- (110) zincblende zinc sulfide surface: r2SCAN ionization energy 6.31 eV [measured: ionisation energy = 7.5 eV ((110) face, photoemission)]
- (010) In₃AsS₃ surface [Cm, no. 8]: r²SCAN+rVV10 ionization energy 5.88 eV
- (110) lithium orthotitanate surface [Cmcm, no. 63]: r2SCAN ionization energy 5.41 eV
- (102) Ga₄Sb₃As surface [I4̄2m, no. 121]: r²SCAN+rVV10 ionization energy 4.81 eV
- (010) MgAl₂GeN₄ surface [Pmn2₁, no. 31]: r2SCAN ionization energy 4.91 eV
- (010) CdZn₂O₃ surface [Cc, no. 9]: r2SCAN ionization energy 5.68 eV
- (121) orthorhombic strontium cerate surface: r2SCAN ionization energy 5.51 eV
- (101̄0) Ba₃Ca₃Sb₂N₂ surface [P6₃/mmc, no. 194]: r²SCAN+rVV10 ionization energy 3.15 eV
- (010) CaNb₂O₄ surface [Pbcm, no. 57]: r2SCAN ionization energy 2.25 eV
- (101̄) Ba₃Sn₂P₄ surface [P2₁/c, no. 14]: r²SCAN+rVV10 ionization energy 3.81 eV
- (112̄0) ZnGaPS surface [R3m, no. 160]: r²SCAN+rVV10 ionization energy 5.89 eV
- PON [I212121], (100) surface: r²SCAN+rVV10 ionization energy 8.72 eV
- (001) nickel tellurite surface [Pnma, no. 62]: r²SCAN+U ionization energy 5.94 eV
- CdIn2Se4 [P-42m], (001) surface: r²SCAN+rVV10 ionization energy 5.18 eV
- (101̄) Ca₂FeTaO₆ surface [P2₁/m, no. 11]: r2SCAN ionization energy 4.08 eV
- (101̄0) Sm₃WO₆Cl₃ surface [P6₃/m, no. 176]: r²SCAN+rVV10 (remark: 4f levels left out) ionization energy 6.91 eV
- (001) CuCrSnS₄ surface [P4₁22, no. 91]: r2SCAN ionization energy 5.52 eV
- Ti(CO3)2 [Pa-3], (111) surface: r2SCAN ionization energy 7.87 eV
- (100) Hg₃CdTe₄ surface [P4̄3m, no. 215]: r²SCAN+rVV10 ionization energy 5.36 eV
- (100) spinel zinc indate surface [Fd3̄m, no. 227]: r2SCAN ionization energy 6.00 eV
- (210) CaAgSb surface [Pnma, no. 62]: r2SCAN ionization energy 4.22 eV
- (112) ZnBeSe₂ surface [P4̄m2, no. 115]: r2SCAN ionization energy 6.07 eV
- (112̄0) HgZnSeS surface [R3m, no. 160]: r²SCAN+rVV10 ionization energy 5.89 eV
- (112̄0) CdGaSbS surface [R3m, no. 160]: r2SCAN ionization energy 5.11 eV
- (110) beta-lithium gallate surface: r2SCAN ionization energy 5.16 eV
- (110) chalcopyrite copper gallium telluride surface [I4̄2d, no. 122]: r2SCAN ionization energy 4.88 eV
- (010) Ba₂BiInS₅ surface [Cmc2₁, no. 36]: r²SCAN+rVV10 ionization energy 5.79 eV
- (112̄3) Sr₃Ta₂O₈ surface [R3̄m, no. 166]: r2SCAN ionization energy 6.05 eV
- (101̄4) PbMg(CO₃)₂ surface [R3̄, no. 148]: r²SCAN+rVV10 ionization energy 6.46 eV
- (112) Zn₂TeSe surface [P4̄m2, no. 115]: r²SCAN+rVV10 ionization energy 5.61 eV
- (116) In₂GaAs₃ surface [I4̄m2, no. 119]: r2SCAN ionization energy 5.12 eV
- Sr2BeSi2O7 [P-421m], (201) surface: r2SCAN ionization energy 5.66 eV